First-principles data

MgHgSi2As4 (I-4) by WC -> atomic volume 24 Å³ per atom
Zn4SeS2Te (Pmm2) by DFT (LDA) -> atomic volume 21 Å³ per atom
AlZnSn (P63mc) by AM05 -> atomic volume 21 Å³ per atom
CuGe2As3 (Imm2) by vdW-DF2 -> atomic volume 25 Å³ per atom
Cu2ZnSnSe2Te2 (Fmm2) by DFT-r2SCAN -> atomic volume 26 Å³ per atom
ScInS2 (R-3m) by WC -> atomic volume 22 Å³ per atom
Pd4AuSn (C2/m), uniaxial strain ∥ [001]: -0.75% by DFT-HSE06 -> atomic volume 16 Å³ per atom
Al2AsSb (I-42d) by DFT-r2SCAN -> atomic volume 26 Å³ per atom
BaAlSb2O8 (P-3m1) by r2SCAN+D4 -> atomic volume 16 Å³ per atom
Li2ZnGeTe4 (I-42m) by DFT-r2SCAN -> atomic volume 30 Å³ per atom
NbAuAl2 (P4/mmm) by DFT-PBEsol -> atomic volume 16 Å³ per atom
MoP (P-6m2), uniaxial strain ∥ [1-100]: +2.4% by DFT-r2SCAN -> atomic volume 15 Å³ per atom [observed: unstrained MoP (P-6m2): volume = 14.35 Å³/atom (diffraction)]